Calculations on Bi₂Mg₂Ca [#164] (+0.5% isotropic strain within the (0001) plane) with PBEsol yield a hole effective mass (harmonic mean over directions) of 0.085 m₀, a total energy per atom referenced to zero strain of 0.360 meV per atom and a direction-averaged in-plane stress σip (positive for tension) of 0.414 GPa. In the lab, unstrained Bi2Mg2Ca (P-3m1) shows a hole mass of 0.46 m_e (single crystal, density-of-states mass from room-temperature Seebeck and Hall data). With LAK, we obtain for Al₃In₂P₂As₃ [#160] a hole effective mass (harmonic mean over directions) of 0.320 m₀. Calculations on moschelite (HgI) [I4/mmm] (at 2 GPa) with r²SCAN+D3(BJ) yield a hole effective mass (harmonic mean over directions) of 0.410 m₀. With r²SCAN, we obtain for TlMnF3 [Pm-3m] (+2.25% uniaxial strain along [001]) (remark: doubtful) a hole effective mass (harmonic mean over directions) of 3.627 m₀. With PBEsol+D3, we obtain for Rb2AgInF6 [Fm-3m] (remark: doubtful) a hole effective mass (harmonic mean over directions) of 1.839 m₀. Calculations on Zn2STe [P3m1] (+2.25% shear strain between [1-100] and [11-20]) with RPBE+D3 yield a hole effective mass (harmonic mean over directions) of 0.263 m₀. Calculations on InGa3P4 [R3m] with PBE yield a hole effective mass (harmonic mean over directions) of 0.206 m₀. Calculations on Zr₂Br₅Cl₃ [#1] (-1.2% isotropic strain within the (010) plane) with PBE+D3(BJ) (remark: doubtful) yield a hole effective mass (harmonic mean over directions) of 1.512 m₀. With LAK, we obtain for Be₂HgCdSe₄ [#156] a hole effective mass (harmonic mean over directions) of 0.430 m₀. Calculations on Hf₂SrBaO₆ [#123] ([001] axis strained uniaxially by -1.2%) with rev-vdW-DF2 (remark: doubtful) yield a hole effective mass (harmonic mean over directions) of 1.152 m₀. Calculations on a 2D slab of ZnCdCl₄ (under an in-plane biaxial strain of +1.2%) with LDA (remark: doubtful) yield a hole effective mass (harmonic mean over directions) of 1.021 m₀. With PBE+D3(BJ), we obtain for InCuBr₄ [#12] (remark: doubtful) a hole effective mass (harmonic mean over directions) of 1.974 m₀. Calculations on Zn₅MgO₆ [#156] (+2% isotropic strain within the (0001) plane) with PBEsol (remark: doubtful: the differences between the cells may be largely numerical noise or rounding) yield a hole effective mass (harmonic mean over directions) of 0.565 m₀. Calculations on Pb2ZrTiO6 [Pmm2] with vdW-DF (remark: doubtful) yield a hole effective mass (harmonic mean over directions) of 0.619 m₀. With LDA, we obtain for Na₄SSe [#123] (+2% isotropic strain within the (001) plane) a hole effective mass (harmonic mean over directions) of 0.742 m₀, a total energy per atom referenced to zero strain of 3.504 meV per atom and a direction-averaged in-plane stress σip (positive for tension) of 1.169 GPa. Calculations on SnSi3C4 [P-43m] with LDA yield a hole effective mass (harmonic mean over directions) of 0.609 m₀, a Voigt–Reuss–Hill shear modulus of 153.1 GPa, an E_Hill of 367.7 GPa, a c11 of 345.5 GPa and a c12 of 135.0 GPa.